First-principles data

Q: What does DD-r2SCANH with spin-orbit coupling give for monoclinic tungstia [P21/c] (r²SCAN-relaxed geometry)?
A: The calculated band gap is 3.36 eV.
Experimentally, it has a band gap of 2.7 eV (n-type).

Task: estimate the LAK result for A15 trichromium silicide.
Answer: elastic modulus C33 273 GPa, elastic modulus C44 120 GPa and elastic modulus C66 120 GPa
When it is measured, the C44 is 129 GPa.

Q: What does DFT (PBEsol) give for caesium antimony bromide [P-3m1]?
A: The cell volume per atom is 36.8 A^3/atom.
As measured, it has a volume of 37.80 Å³/atom (diffraction).

Task: estimate the r2SCANh result for alpha-strontium monoaluminate.
Answer: a 5.153 Å, unit-cell edge length b 8.790 Å, length of lattice vector c 8.429 Å and lattice parameter β 93.51 degrees
In the lab, it shows a = 8.447, b = 8.816, c = 5.163 Å (diffraction, on the paper's own axes).

Task: estimate the MS2 result for ordered chalcopyrite zinc tin diphosphide (remark: without LO-TO splitting).
Answer: top zone-centre optical mode 354 1/cm

Task: estimate the vdW-DF2 result for tetragonal potassium hyperoxide [I4/mmm].
Answer: formation energy per atom -1.12 eV per atom
Experiment gives it a formation enthalpy of -284.93 kJ/mol, or -0.98437 eV/atom (298 K).

Task: estimate the PBE0 result for caesium manganese bromide [P63/mmc].
Answer: cell volume per atom 34.5 A^3/atom
When it is measured, the volume is 32.76 Å³/atom (diffraction).

Task: estimate the G0W0 from PBE result for xenotime YPO4 [I41/amd] (on the r2SCAN structure).
Answer: calculated minimum direct band gap 8.96 eV
As measured, it has an optical gap of 8.55 eV (powder, 7 K, exciton peak in VUV luminescence excitation spectrum).

Q: What does HSE06 hybrid DFT give for cuprous thiocyanate [Pbca]?
A: The a is 6.749 Å, the unit-cell edge length b is 11.008 Å and the length of lattice vector c is 7.326 Å.
In experiments on it, a = 6.662, b = 10.994, c = 7.224 Å (diffraction, on the paper's own axes).

Task: estimate the RPA result for FeB-type PtY (r²SCAN-relaxed geometry).
Answer: E_coh 6.24 eV per atom

Task: estimate the rVV10 result for platinum diarsenide [Pa-3].
Answer: B0 123 GPa
When it is measured, the bulk modulus is 224 GPa (cubic pyrite, powder, synchrotron X-ray diffraction in diamond anvil cell).

Q: What does vdW-DF2 give for CsCl-type AgLa?
A: The G_iso is 13.7 GPa, the Young's modulus (isotropic average) is 37.4 GPa, the ν_iso is 0.362, the elastic modulus C11 is 58.2 GPa, the elastic modulus C12 is 38.9 GPa and the elastic modulus C13 is 38.9 GPa.
As measured, AgLa (Pm-3m) has a C11 of 60.3 GPa (270 K, elastic constant measurement) and a C12 of 43.2 GPa (270 K, elastic constant measurement).